{"compound": "Sr2La2V4O11", "space_group": "P1", "method": "PBE+U", "largest spin moment on one atom [μB]": 1.820}
{"compound": "Ti2NbHfO8", "space_group": "Pmmm", "system": "-1% biaxial strain in the (100) plane", "method": "GGA-PBE", "largest spin moment on one atom [μB]": 0.165, "energy relative to the unstrained cell [meV/atom]": 2.701, "mean in-plane stress, positive in tension [GPa]": -3.473}
{"compound": "quartz-type beryllium fluoride", "space_group": "P3_121", "system": "+2.25% shear strain between [11-20] and [0001]", "method": "HSE06@PBE", "computed band gap [eV]": 10.4}
{"compound": "beta-silicon carbide", "system": "+2% biaxial strain in the (111) plane", "method": "GGA-PBEsol", "volume [Å³/atom]": 11, "measured": "unstrained SiC (F-43m): volume = 10.35 Å³/atom (diffraction)"}
{"compound": "N-phase sodium niobium oxide", "method": "GGA-PBE", "volume [Å³/atom]": 12, "measured": "volume = 11.93 Å³/atom (84 K, diffraction)"}
{"compound": "YHfFe4", "space_group": "F-43m", "method": "PET-OMat-S (machine-learned potential)", "longitudinal speed of sound in a polycrystal [km/s]": 4.181, "transverse speed of sound in a polycrystal [km/s]": 2.387, "elastic Debye temperature [K]": 321.4}
{"compound": "WTaO5", "space_group": "Amm2", "system": "+4.5% biaxial strain in the (100) plane", "method": "GGA-PBE", "density of states within about 0.2 eV of the Fermi level [states/eV per atom]": 0.360}
{"compound": "Zr2N2S", "space_group": "P63/mmc", "system": "+0.75% shear strain between [1-100] and [11-20]", "method": "r2SCAN meta-GGA", "lowest optical phonon at the zone centre (negative if imaginary) [cm⁻¹]": 70.36, "mean electronic relative permittivity": 8.585, "long-wavelength refractive index (mean over directions)": 2.930}
{"compound": "ZnS (zinc sulphide)", "space_group": "P6_3mc", "system": "-1.6% biaxial strain in the (0001) plane", "method": "PET-MAD-S 1.6+D3(BJ) (machine-learned potential)", "volume [Å³/atom]": 19, "measured": "unstrained ZnS (16-layer polytype, P63mc): volume = 19.78 Å³/atom (diffraction)"}
{"compound": "Pt2TlZn", "space_group": "P4/mmm", "method": "PET-OMat-S (machine-learned potential)", "lowest optical phonon at the zone centre (negative if imaginary) [cm⁻¹]": 38.15}
{"compound": "Co11Rh", "space_group": "Pmm2", "system": "at 10 GPa", "method": "MACE-MPA-0 (machine-learned potential)", "volume [Å³/atom]": 11}
{"compound": "NbWTe4", "space_group": "P-6m2", "system": "+2% uniaxial strain along [1-100]", "method": "GGA-PBE", "density of states within about 0.2 eV of the Fermi level [states/eV per atom]": 0.552}